NaCON (R-3c): theory against experiment

### Band gap
| source | value | notes |
|---|---|---|
| r2SCAN | 5.20 eV | calculated |
| HSE06 | 6.31 eV | calculated |
| PBE0 | 7.19 eV | calculated |
| lab | 5.06 eV | optical gap, powder, UV/Vis absorption edge |